compound; space group; case; theory; remark; result; lab value
triclinic Zn₅MgTe₆; P1, no. 1; neutral Te monovacancy (site 4 of 6), periodic cell with 24 atoms; GGA-PBEsol; -; "computed largest energy gap near the Fermi level 1.322 eV; computed energy gap between occupied and unoccupied states 1.322 eV"; -
hexagonal ordered Ge₁.₅Si₁.₅N₄; P6̄, no. 174; -; PBEsol0; -; "computed largest energy gap near the Fermi level 5.380 eV; computed energy gap between occupied and unoccupied states 5.380 eV"; -
orthorhombic Al₆P₂AsSb₃; Pmm2, no. 25; neutral Al monovacancy (site 6 of 6), periodic cell with 48 atoms; GGA-PBEsol; -; "computed largest energy gap near the Fermi level 0.312 eV; computed energy gap between occupied and unoccupied states 0.000 eV"; -
Ba4S3O; Pm-3m; -; LDA; -; electron band mass 0.41 mₑ; -
trigonal AlSrGeH; P3m1, no. 156; (112̄0)-oriented surface, thickness t = 8.5 Å; optB88-vdW; doubtful: it includes the strain energy of another functional's geometry; surface energy σ 0.96 J/m^2; -
wurtzite cadmium selenide; -; (101̄0)-oriented surface, thickness t = 7.6 Å; WC; -; computed Eg^dir 1.301 eV; bulk CdSe (P63mc): band gap = 1.74 eV (300 K)
TiWO5; Pmn21; F substituting for O (next to 1 Ti and 1 W), 5% F; r²SCAN; -; "unit cell dimension a 3.809 Å; cell parameter along the b axis 3.776 Å; lattice parameter c 12.71 Å; average of the 2 shortest interatomic distances from the doping site 2.034 Å; volume change per atom -0.783 %"; -
SnSSe; P3m1; sheet, 3 layers; PBE+D3; -; cleavage energy Ecl 0.30 J/m^2; -
rhombohedral ordered Ge₀.₃₇₅Si₀.₆₂₅; R3m, no. 160; Bi substitutional on Ge (site 2 of 3), substituted fraction x = 1/12; RPBE; doubtful: it includes the strain energy of another functional's geometry; ΔE_sub 1.57 eV; -
Bi2O2Se; I4/mmm; (100) surface, 5.9 Å film; GGA-PBE; -; surface energy σ 0.69 J/m^2; -
ZrGeO4; I41/a; (001) surface, 8.0 Å film; GGA-PBE; -; ionization energy 7.49 eV; -
monoclinic RbCsGe₂Br₆; Pm, no. 6; neutral Ge monovacancy (site 2 of 2), periodic cell with 30 atoms; r2SCAN0; doubtful; computed largest energy gap near the Fermi level 2.876 eV; -
gallium phosphide (GaP); -; thin (101̄0)-oriented layer, thickness ~10 Å, As replacing the outermost P atoms; PBE0@PBE; -; computed Eg^dir 2.556 eV; -
rhombohedral ZnAu; R3̄m, no. 166; -; r2SCAN+D4; -; atomic volume 15.5 Å3/atom; ZnAu (Pm-3m): volume = 15.48 Å³/atom (diffraction)
rhombohedral ScNaO₂; R3̄m, no. 166; Pb substitutional on Na, doped at 1 in 7, biaxially strained by +4.5% in the (0001) plane; GGA-PBEsol; -; "computed largest energy gap near the Fermi level 3.075 eV; computed energy gap between occupied and unoccupied states 0.000 eV"; -
monoclinic AlGaIn₂Sb₄; Pm, no. 6; neutral interstitial Sb, periodic cell with 32 atoms; GGA-PBE; -; maximum host-atom displacement 1.800 Å; -
cubic ordered Zn₀.₂₅Cd₀.₇₅Te; P4̄3m, no. 215; -; GGA-PBEsol; -; computed energy band gap 0.88 eV; -
MgHg2; I4/mmm; (100) surface, 3.9 Å film; GGA-PBE; -; "mean nearest-neighbour (NN) spacing 2.953 Å; slab thickness between the outermost nuclei 2.331 Å; minimum interatomic distance 2.953 Å"; -
Pt2GeSi; Pmn21; (100) surface, 3.6 Å film; GGA-PBEsol; -; DOS near EF (about ±0.2 eV) 0.469 states/eV per atom; -
HgCdSeTe; R3m; (11-20) surface, 9.1 Å film; SCAN; -; ionization energy 5.49 eV; -
rhombohedral Bi₂MnSe₂Te₂; R3̄m, no. 166; 2D sheet, 2 monolayers; r2SCAN+rVV10; -; magnetic moment 0.71 Bohr magnetons per atom; -
CaZrSi2; Amm2; (010) surface, 8.2 Å film; GGA-PBE; -; D(EF) 0.841 states/eV per atom; -
orthorhombic IrMnSi; Pnma, no. 62; (010)-oriented surface, thickness t = 5.8 Å; GGA-PBE; -; surface energy σ 2.13 J/m^2; -
CdHgBeTe3; P3m1; (11-20) surface, 4.5 Å film; HSE06@PBE; -; ionization energy 5.85 eV; -